Compound, Space group, Theory, G_Hill [GPa], VRH Young's modulus [GPa], Second-order elastic constant C11 [GPa], Second-order elastic constant C12 [GPa], Second-order elastic constant C13 [GPa], Second-order elastic constant C33 [GPa], experiment
GaP, R-3m, GFN1-xTB (tight binding), 32.55, 82.63, 93.72, 34.89, 35.02, 151.8, "GaP (F-43m): shear modulus = 55.3 GPa (isotropic average of measured elastic constants), Young's modulus = 140 GPa"
InAuSb2, P3m1, PET-OMat-S (machine-learned potential), 6.68, 19.04, 50.17, 39.73, 35.12, 69.88, -
InScNAs, P3m1, PET-OMAD-S (machine-learned potential), 16.14, 45.49, 120.7, 68.58, 60.15, 130.2, -
Pb3ZnTe4, R-3m, GFN1-xTB (tight binding), 21.69, 59.53, 97.99, 61.67, 69.33, 107.9, -